Simulation summary

* tetragonal HfTiS4 (No. 141): PBEsol ρ 4.549 g/cm3, mean NN distance 2.270 Å, a-axis length 8.394 Å, lattice constant c 7.348 Å, mean distance between the S site and its first-shell neighbors 2.210 Å
* orthorhombic Nb2WMoSe8 (No. 25): PBE+D3(BJ) density of electronic states g(E) within roughly 0.4 eV on either side of the Fermi level 0.477 states/eV per atom
* tetragonal Ti2Ag (No. 139), +1% equibiaxial strain in (001): PBEsol density of electronic states g(E) within roughly 0.2 eV on either side of the Fermi level 0.632 states/eV per atom, mean Fermi velocity ⟨vF⟩ 3.573 10⁵ m/s, strain energy Es 0.635 meV/atom, mean in-plane normal stress in the tension-positive convention 0.783 GPa
* B4 magnesium monoxide: GW (G₀W₀@PBE) calculated min. direct gap 5.636 eV; vs measured: MgO (rock-salt, Fm-3m): band gap = 7.8 eV (approximate)
* orthorhombic Pd3Bi2CuSn2 (No. 25): r2SCAN density of electronic states g(E) within roughly 0.2 eV on either side of the Fermi level 0.430 states/eV per atom
* cubic SnSi7 (No. 215): PBE0 calculated VBM–CBM gap 1.54 eV
* trigonal HfZrSnS6 (No. 156), -1% equibiaxial strain in (0001): PBE+D3(BJ) calculated VBM–CBM gap 0.77 eV
* NiWO4 (P2/c), +3% uniaxial strain along [100]: PBEsol (remark: not the ground state; without LO-TO splitting) ω_max(Γ) 819 cm-1; vs measured: unstrained NiWO4 (monoclinic wolframite, P2/c): highest zone-centre phonon = 892 cm⁻¹ (single crystal, 300 K, polarized Raman scattering)
* monoclinic cadmium diarsenate (No. 12), lattice parameters set to Mg2As2O7 values: PBEsol hole eff. mass (directional harmonic avg.) 1.501 mₑ
* Sc3In2N5 (R-3m): vdW-DF-cx hole eff. mass (directional harmonic avg.) 0.410 mₑ
* cubic Rb2KCrF6 (No. 225), lattice parameters set to Rb2AgCrF6 values: r2SCAN magnetic moment 0.30 μ_B/atom
* BN (Fmm2), -2.4% biaxial strain in the (010) plane: rev-vdW-DF2 a-axis length 2.452 Å, unit cell dimension b 6.541 Å, lattice constant c 4.240 Å, ρ 2.424 g/cm3, mean NN distance 1.414 Å, shortest bond length from N to its first coordination sphere 1.414 Å; vs measured: unstrained BN (cubic, F-43m): density = 3.48 g/cm³ (theoretical full density)
* monoclinic Ge4SSe3 (No. 6), uniaxially strained by +1% along [010]: PBE (remark: doubtful) hole eff. mass (directional harmonic avg.) 0.526 mₑ
* SnSi3C4 (P3m1): PET-OMat-S (machine-learned potential) atomic volume 11.9 Å³/atom
* monoclinic Ir2PtPdSi4 (No. 6), -1.2% equibiaxial strain in (001): PBEsol a-axis length 5.357 Å, unit cell dimension b 3.482 Å, lattice constant c 6.093 Å, ρ 11.66 g/cm3, mean NN distance 2.395 Å, shortest bond length from Pt to its first coordination sphere 2.395 Å
* Ni2AlAs (Pmc21), -1% biaxial strain in the (010) plane: PBE density of electronic states g(E) within roughly 0.2 eV on either side of the Fermi level 0.382 states/eV per atom, strain energy Es 1.472 meV/atom, mean in-plane normal stress in the tension-positive convention -1.760 GPa
* trigonal AgCdVF6 (No. 163): r2SCAN magnetic moment 0.22 μ_B/atom
* molybdenum(IV) selenide, sheet, uniaxial strain εyy = -2.4%, y in-plane and ⊥ shortest lattice vector: Stillinger-Weber (force field) strain energy Es 5.997 meV/atom, in-plane uniaxial stress (+ tensile, − compressive) -2.537 N/m
* Li2TaNbO6 (R3), -1.5% uniaxial strain along [11-20]: PBEsol atomic volume 10.4 Å³/atom
* monoclinic CaCd2ZnO4 (No. 6): HSE06@PBE calculated min. direct gap 2.011 eV
* L12 PdCu3 (No. 221), initialized in Pm-3m symmetry: r2SCAN density of electronic states g(E) within roughly 0.2 eV on either side of the Fermi level 0.344 states/eV per atom
* cubic IrPt (No. 221), lattice parameters set to CoPt values: r2SCAN calculated VBM–CBM gap 0.00 eV
* half-Heusler yttrium platinum bismuth: PBEsol lowest optical phonon frequency at Γ (imaginary shown as negative) 116.3 cm-1
* HfZrO4 (Cmmm), +2% uniaxial strain along [001]: HSE06@PBE calculated min. direct gap 5.556 eV
* tetragonal Pb2ZrSnO6 (No. 99): PBEsol hole eff. mass (directional harmonic avg.) 0.995 mₑ
* monoclinic Ge4N4OS (No. 8), -3% equibiaxial strain in (001): LDA (remark: doubtful) hole eff. mass (directional harmonic avg.) 2.041 mₑ
* orthorhombic Pb3ZrTi2O9 (No. 25), +2% equibiaxial strain in (100): r2SCAN strain energy Es 4.985 meV/atom, mean in-plane normal stress in the tension-positive convention 3.038 GPa
* tetragonal In2MnZrTe4 (No. 121): revPBE magnetic moment 0.00 μ_B/atom
* hexagonal WMoS2Se2 (No. 187), -3% equibiaxial strain in (0001): PBE+D3(BJ) lowest optical phonon frequency at Γ (imaginary shown as negative) 32.08 cm-1, ⟨ε∞⟩ 13.20, polarization-averaged long-wavelength refractive index 3.633
* tetragonal CuScS2 (No. 122): r2SCAN0 calculated min. direct gap 3.360 eV; vs measured: CuScS2 (P3m1): smallest direct gap = 2.3 eV (optical absorption)
* cubic TiNi4Al (No. 216), -1.6% equibiaxial strain in (001): r2SCAN calculated VBM–CBM gap 0.00 eV
* hexagonal zinc diselenide (No. 194): HSE06 calculated VBM–CBM gap 0.00 eV